First-principles data

tetragonal Ca₃UAs₄ (I4/mmm) | r²SCAN+rVV10 | mean atomic volume: 25.1 Å³/atom
BiTiSbO6 (P-31c) | HSE | mean atomic volume: 13.0 Å³/atom
Ga8Zr2N9 (P3m1) | r²SCAN | mean atomic volume: 12.2 Å³/atom
Mo2CoGa2B2 (Cmmm) | r²SCAN | mean atomic volume: 11.4 Å³/atom
rhombohedral SrZnSn₂O₆ (R3) | r²SCAN | mean atomic volume: 12.8 Å³/atom
tetragonal Hf₂Zn (I4/mmm) | r²SCAN | mean atomic volume: 19.5 Å³/atom
trigonal Nb₃TeCl₇ (P3m1) | r²SCAN+rVV10 | mean atomic volume: 24.8 Å³/atom
Cs2RuONI5 (Pnma) | r²SCAN+rVV10 | mean atomic volume: 36.1 Å³/atom
orthorhombic Cs₂Pt₃Se₄ (Fmmm) | r²SCAN+rVV10 | mean atomic volume: 28.5 Å³/atom
orthorhombic RuP₃ (Pnma) | r²SCAN | mean atomic volume: 15.6 Å³/atom
hexagonal Ta₂VN₃ (P6̄2m) | r²SCAN | mean atomic volume: 10.8 Å³/atom
orthorhombic LiAu₃O₂ (Ibam) | HSE | mean atomic volume: 14.6 Å³/atom
Ta2TcOs (Fm-3m) | r²SCAN | mean atomic volume: 15.9 Å³/atom
orthorhombic KLaTi₂O₆ (Amm2) | r²SCAN | mean atomic volume: 11.9 Å³/atom
AcCuSb2 (I4/mmm) | r²SCAN+rVV10 | mean atomic volume: 26.5 Å³/atom
monoclinic CoTeSeCl₂ (Cm) | r²SCAN+rVV10 | mean atomic volume: 23.1 Å³/atom
orthorhombic BaGaF (Cmcm) | r²SCAN | mean atomic volume: 25.8 Å³/atom
NbMoO5(OH) (P1) | r²SCANh | mean atomic volume: 12.2 Å³/atom
orthorhombic Na₂PdS₂ (Immm) | r²SCAN+rVV10 | mean atomic volume: 19.3 Å³/atom
tetragonal Hf₂Ta₅Pd (P4/mmm) | GGA-PBE | mean atomic volume: 18.7 Å³/atom
PbHgZrS4 (I-4) | HSE | mean atomic volume: 26.6 Å³/atom
PdSb6 (R-3), no spin | r²SCAN | mean atomic volume: 26.6 Å³/atom
hexagonal WH₂ (P6₃mc) | r²SCAN | mean atomic volume: 7.0 Å³/atom
orthorhombic RhAsS (Pca2₁) | r²SCAN+rVV10 | mean atomic volume: 16.2 Å³/atom
monoclinic Ag₂Mo₂O₇ (P2₁) | r²SCAN+rVV10 | mean atomic volume: 13.4 Å³/atom; vs experiment: Ag2Mo2O7 (P-1): volume = 13.37 Å³/atom (diffraction)
tetragonal Ti₂Ge₂SbTe (P4mm) | r²SCAN | mean atomic volume: 19.1 Å³/atom
Li2NiPb (F-43m) | r²SCAN | mean atomic volume: 15.3 Å³/atom
monoclinic Sr₂Cu₂Ga (C2/c) | r²SCAN | mean atomic volume: 24.1 Å³/atom
HfZr (P-6m2) | r²SCAN | mean atomic volume: 22.9 Å³/atom
monoclinic Te₂O₅ (P2₁) | r²SCAN | mean atomic volume: 14.2 Å³/atom; vs experiment: volume = 13.85 Å³/atom (diffraction)
cubic Pa₃HfCo₄Sn₄ (P4̄3m) | r²SCAN | mean atomic volume: 20.6 Å³/atom
cubic NaAg₂ (Fd3̄m) | r²SCAN | mean atomic volume: 20.7 Å³/atom; vs experiment: volume = 20.72 Å³/atom (diffraction)